Compound  Symmetry  Case  Theory  Remark  Result  experiment
InGaPSb  P3m1  -  DFT-PBE  -  Voigt–Reuss–Hill shear modulus 28.98 GPa; polycrystalline Young's modulus (Hill) 73.11 GPa; C11 94.23 GPa; C12 34.77 GPa; C13 22.52 GPa; C33 111.5 GPa  -
spinel Lu₂CdS₄  -  +1.6% biaxial strain parallel to (001)  MACE-MPA-0 (machine-learned potential)  -  average volume per atom 24.9 Å3/atom  unstrained Lu2CdS4 (Fd-3m): volume = 23.41 Å³/atom (diffraction)
Ga₅AlAs₆  P3m1  +2.4% equibiaxial strain in (0001), other strain components zero  PW91  doubtful: the gap is so narrow that the bands may be inverted  hole effective mass m_h* harmonically averaged over directions 0.052 m0  -
K₄LiGaF₈  C2/m  -  DFT (LDA)  doubtful: it includes the strain energy of another functional's geometry  heat of formation -3.00 eV per atom  -
δ-hafnium nitride  -  -  optB88-vdW  -  average volume per atom 11.6 Å3/atom  volume = 11.53 Å³/atom (diffraction)
HfWO₅  Pm  -  DFT-PBE  -  cell parameter a 3.915 Å; lattice constant b 3.825 Å; c 6.658 Å; mass density 7.470 g/cm³; average nearest-neighbor distance 1.905 Å; β angle of the conventional unit cell 99.53 deg  -
AgAlSSe  R3m  +3% equibiaxial strain in (0001), other strain components zero  revPBE+D3(BJ)  -  strain energy per atom 14.34 meV atom⁻¹; average in-plane stress (tensile positive) 3.224 GPa  -
YPt₂InP  P4/nmm  -  DFT (LDA)  doubtful: it includes the strain energy of another functional's geometry  heat of formation -0.78 eV per atom  -
Au2CuSn3  Cm  -3% biaxial strain in the (010) plane  DFT (r2SCAN)  -  distance from Au to its farthest first-shell neighbor 2.954 Å; out-of-plane strain normal to (010) 3.557 %  -
Mo₃InTe₃  P6₃/m  -1.5% biaxial strain parallel to (0001)  DFT (LDA)  -  strain energy per atom 2.280 meV atom⁻¹; average in-plane stress (tensile positive) -1.042 GPa  -
BaIrAgIn2  I4mm  -  DFT (r2SCAN)  -  cell parameter a 4.615 Å; c 11.91 Å; mass density 8.731 g/cm³; average nearest-neighbor distance 2.867 Å; shortest Ba–neighbor distance in the first coordination shell 3.503 Å; distance from Ba to its farthest first-shell neighbor 3.861 Å  -
zinc-blende ZnSe  F4̄3m  -  SevenNet-l3i5 (machine-learned potential)  -  average volume per atom 23.6 Å3/atom  volume = 22.55 Å³/atom (diffraction)
MnPbF₆  P4/mmm  -  PBE+D3(BJ)  -  heat of formation -2.15 eV per atom  -
monoclinic indium monoselenide  -  uniaxial strain ε = +1.5% along [010]  PET-OMAD-S+D3(BJ) (machine-learned potential)  -  average volume per atom 23.9 Å3/atom  -
PdAg₃Sn₄  P2/m  -  DFT-PBE  -  D(E) averaged from about 0.2 eV below to about 0.2 eV above E_F 0.351 states/eV per atom  -
CdZnS2  P3m1  -  DFT-PBE  doubtful  ε(0) 10.0  -
Ti3V3GaGe  R3  -  DFT-PBE  -  heat of formation -0.27 eV per atom  -
RhIn₃  P4₂/mnm  -  SevenNet-0 (machine-learned potential)  -  heat of formation -0.32 eV per atom  -
LaRu2Ge2  I4/mmm  -  DFT-PBEsol  -  D(E) averaged from about 0.2 eV below to about 0.2 eV above E_F 0.466 states/eV per atom  -
Mg₆ZnSe₇  R3̄m  -  DFT-PBE  doubtful: it includes the strain energy of another functional's geometry  heat of formation -1.09 eV per atom  -
Mn2TiO5  Cmcm  -  PBE+U  -  heat of formation -2.52 eV per atom  -
NbW₂Mo  Pm  at p = 4 GPa  DFT (r2SCAN)  -  average volume per atom 16.1 Å3/atom  -
W2Mo  Fmmm  +3% uniaxial strain along [100]  EAM (force field)  -  average volume per atom 16.0 Å3/atom  -
PtAl₂ (platinum dialuminide)  Fm3̄m  lattice fixed to that of PtIn₂  PET-OMat-S (machine-learned potential)  without LO-TO splitting  top zone-centre optical mode 151 cm-1  -